Simulation summary

compound	symmetry	method	average volume per atom [Å^3/atom]	experimental value
RhSSb	P213, no. 198	r2SCAN+rVV10	18.4	-
wurtzite CdS	P63mc, no. 186	r2SCAN+rVV10	25.1	volume 25.12 Å³/atom (diffraction)